Simulation summary

tetragonal Cs2SeCl4Br2 in I4/mmm, No. 139, +3% biaxial (001) strain at constant perpendicular cell length
functional: DFT (r2SCAN)
lowest zone-center optical phonon frequency (negative if imaginary): 35.61 cm⁻¹
one-third of the trace of the high-frequency dielectric tensor: 3.265
orientationally averaged refractive index in the long-wavelength limit: 1.807
linear birefringence (e-ray index minus o-ray index): 0.095

trigonal InGaPBi in P3m1, No. 156
functional: SevenNet-l3i5 (machine-learned potential)
lowest zone-center optical phonon frequency (negative if imaginary): 46.10 cm⁻¹

Nb5Ni in Cmmm, at 5 GPa
functional: PET-MAD-S 1.6 (machine-learned potential)
lowest zone-center optical phonon frequency (negative if imaginary): 111.4 cm⁻¹

anatase titanium dioxide, +0.8% [001] uniaxial strain
functional: DFT (PBEsol)
lowest zone-center optical phonon frequency (negative if imaginary): 137.0 cm⁻¹
mean κ_lat (T = 300 K): 9.312 W m⁻¹ K⁻¹
lattice thermal conductivity in the c direction at 300 K: 6.402 W m⁻¹ K⁻¹
measured: TiO2 (I41/amd): thermal conductivity = 4.3 W/(m K) (film, 345 nm, along c, 295 K, time-domain thermoreflectance); TiO2 (anatase, I41/amd): thermal conductivity = 5.7 W/(m K) (300 nm polycrystalline sputtered film, through-thickness, electrical conductivity below 3 S/m, pulsed light heating thermoreflectance)

orthorhombic Hf2PbSiO8 in Cmm2, No. 35
functional: BEEF-vdW
lowest zone-center optical phonon frequency (negative if imaginary): 72.62 cm⁻¹

orthorhombic copper metasilicate (CuSiO3) in Pmma, No. 51, -1% (001) biaxial strain
functional: SevenNet-0+D3(BJ) (machine-learned potential)
remark: not the ground state
lowest zone-center optical phonon frequency (negative if imaginary): 57.96 cm⁻¹

cubic MgZnSi in F-43m, No. 216
functional: hybrid DFT (HSE06)
lowest zone-center optical phonon frequency (negative if imaginary): 239.9 cm⁻¹

tetragonal ScGaAlN3 in I4mm, No. 107, at 10 GPa
functional: DFT (r2SCAN)
lowest zone-center optical phonon frequency (negative if imaginary): 164.6 cm⁻¹
mean κ_lat (T = 300 K): 9.650 W m⁻¹ K⁻¹
κph(300 K) perpendicular to the c axis: 10.90 W m⁻¹ K⁻¹
lattice thermal conductivity in the c direction at 300 K: 7.146 W m⁻¹ K⁻¹
mean phonon thermal conductivity κph at 300 K, excluding phonon-isotope scattering: 9.673 W m⁻¹ K⁻¹

monoclinic niobium diphosphide (NbP2) in C2/m, No. 12, [010] axis strained by +3.6%, remaining dimensions unchanged
functional: DFT (r2SCAN)
lowest zone-center optical phonon frequency (negative if imaginary): 167.9 cm⁻¹

delafossite ScCuO2 in R-3m, No. 166, -0.8% [1-100] uniaxial strain
functional: DFT (r2SCAN)
lowest zone-center optical phonon frequency (negative if imaginary): 137.9 cm⁻¹
one-third of the trace of the high-frequency dielectric tensor: 5.523
orientationally averaged refractive index in the long-wavelength limit: 2.350

Ga3PN2 in Cmc21
functional: hybrid DFT (HSE06)
lowest zone-center optical phonon frequency (negative if imaginary): 116.3 cm⁻¹

tetragonal Ga2AlBP4 in P-42m, No. 111, cell parameters taken from Ga2AlBAs4
functional: PET-OMat-S (machine-learned potential)
lowest zone-center optical phonon frequency (negative if imaginary): 113.9 cm⁻¹

L10 NiPd in P4/mmm, No. 123
functional: DFT (PBEsol)
lowest zone-center optical phonon frequency (negative if imaginary): 193.5 cm⁻¹

orthorhombic HgBe3Te4 in Amm2, No. 38
functional: CHGNet 0.3.0 (machine-learned potential)
lowest zone-center optical phonon frequency (negative if imaginary): 38.63 cm⁻¹

K2NaLiS2 in P-4m2
functional: PET-MAD-S 1.6 (machine-learned potential)
lowest zone-center optical phonon frequency (negative if imaginary): 92.37 cm⁻¹

orthorhombic Hf2RuN in Immm, No. 71
functional: DFT (r2SCAN)
lowest zone-center optical phonon frequency (negative if imaginary): 33.68 cm⁻¹